We ran DFT-PBEsol on a neutral N vacancy defect in chalcopyrite MgSiN2 in I-42d (32-atom cell) and found that its net magnetic moment of the simulation cell (spin only) is 0.968 Bohr magnetons and its max. atomic spin moment m_s is 0.113 Bohr magnetons.

When LiAgTaNbO6 in R3 is calculated with WC (remark: doubtful), the orientationally averaged effective hole mass (harmonic average) is 1.884 m0.

When the (110) facet of LiZn in Pm-3m (6.4 Å film) is calculated with DFT-PBEsol, the work function φ is 3.66 eV.

We ran PBE+D3(BJ) on a two-dimensional crystal of Ga2TeSe in P3m1 (2 layers) and found that its theoretical minimum vertical band gap is 1.082 eV. Measurements on GaTe0.5Se0.5 (alloy, monoclinic, C2/m) find a band gap of 1.8 eV (nanostructure, photoluminescence).